Hf3Si2 in P4/mbm (-1% biaxial strain in the (001) plane) was studied in HSE06, where its calculated electronic band gap equals 0.00 eV.

Ir4Tl4AlB in C2/m was studied in HSE06, where its calculated electronic band gap equals 0.00 eV.

Within HISS, IrPt2Cu in Pmmm is found to have a calculated electronic band gap of 0.00 eV.

SnVS3Se in P3m1 (on the lattice of SnTaS3Se) was studied in HSE06, where its calculated electronic band gap equals 0.00 eV.

InAl5As3P3 in P3m1 (-3% biaxial strain in the (0001) plane, other dimensions held) was studied in HSE06, where its calculated electronic band gap equals 0.86 eV.

NaAsS2 in C2/c was studied in PBEsol, where its calculated electronic band gap equals 1.06 eV. Experiment gives NaAsS2 (P21/c) a band gap of 2.23 eV.

α-As2Se3 (+1.5% biaxial strain in the (010) plane) was studied in LDA, where its calculated electronic band gap equals 1.19 eV. Experiment gives unstrained As2Se3 (P21/c) a band gap of 1.8 eV.

Within SCAN+rVV10, CoB in Cmcm (+2.25% shear strain between [010] and [100]) is found to have a calculated electronic band gap of 0.00 eV. As measured, unstrained CoB (Pnma) has a band gap of 0 eV (a metal, no gap).

YAlN2 in P3m1 (-1.5% biaxial strain in the (10-10) plane, other dimensions held) was studied in DD-RSH-CAM, where its calculated electronic band gap equals 3.22 eV.

wurtzite ZnSe in P63mc (+2% biaxial strain in the (11-20) plane) was studied in PBEsol+D3, where its calculated electronic band gap equals 1.18 eV. Experimentally, unstrained ZnSe (wurtzite, P63mc) has a band gap of 2.8 eV (300 K, direct).

Within HISS, TlSe-type In0.5Ga0.5Te (+2% biaxial strain in the (110) plane) is found to have a calculated electronic band gap of 0.43 eV.

Within GLLB-SC, ordered Al0.5In0.5N in P-4m2 is found to have a calculated electronic band gap of 2.24 eV. In experiments on Al0.5In0.5N (alloy, wurtzite, P63mc), the optical gap is 2.56 eV (film, sputtered on sapphire, degenerate n-type 10^20-10^21 cm-3, Burstein-Moss shifted).

CSiGe2 in Pmm2 was studied in HISS, where its calculated electronic band gap equals 0.00 eV.

Within rev-vdW-DF2, 1T-HfS2 in P-3m1 (at 4 GPa) is found to have a calculated electronic band gap of 0.47 eV. Experiment gives HfS2 (P-3m1) at ambient pressure a band gap of 1.96 eV (indirect).

Within LAK, V2Ir3Si in P4/mmm is found to have a calculated electronic band gap of 0.00 eV.

Within HISS, BaAs2Bi in C2/m is found to have a calculated electronic band gap of 0.70 eV.